orthorhombic CuNiAl (Imma) by r2SCAN meta-GGA => calculated VBM–CBM gap 0.00 eV
rhombohedral MgS (R3m) by PET-OMat-S (machine-learned potential) => volume per atom 23.1 Å3/atom; vs measured: MgS (Fm-3m): volume 17.61 Å³/atom (diffraction)
Ba2MgCdAu4Zn4 (C2/m), on the lattice of Ba2MgInAu4Zn4 by r2SCAN+rVV10 => density of states within about 0.4 eV of the Fermi energy 0.426 states/eV per atom
tetragonal Ge2Sn (I-4m2) by r2SCAN meta-GGA => theoretical density 5.458 g/cm³, average nearest-neighbor distance 2.572 Å, lattice parameter a 4.226 Å, c 17.98 Å, ⟨dNN⟩ (Sn site, 4-fold coordination) 2.630 Å
Fr2PdH6 (Fm-3m) by r2SCAN+SOC => hole conductivity effective mass (directional harmonic mean) 1.403 m_e
rhombohedral AcMgGeBr (R-3m), at 1.5 GPa by HSE06+D3(BJ) => lowest ω_opt(Γ) (< 0 if imaginary) 41.15 cm⁻¹
NaAgCaSnS4 (I-4) by BLYP => volume per atom 29.6 Å3/atom
orthorhombic CuC4N3 (Ima2), at the lattice parameters of AgC4N3 by PET-OMat-S+D3(BJ) (machine-learned potential) => lowest ω_opt(Γ) (< 0 if imaginary) 68.42 cm⁻¹